## F2 Hg1 [Fm-3m, cubic]
revPBE results
average volume per atom: 16 Å3/atom
experiment: volume 14.17 Å³/atom (diffraction)

## B4 Nd1 [P4/mbm, tetragonal]
revPBE+D3 results
average volume per atom: 10 Å3/atom
experiment: volume 10.56 Å³/atom (diffraction)

## Bi2 Mo2 O9 [P21/c, monoclinic]
r2SCANh results
average volume per atom: 15 Å3/atom
experiment: volume 14.81 Å³/atom (diffraction)

## aragonite-type SrCO3
optB86b-vdW results
average volume per atom: 13 Å3/atom
experiment: volume 12.95 Å³/atom (diffraction)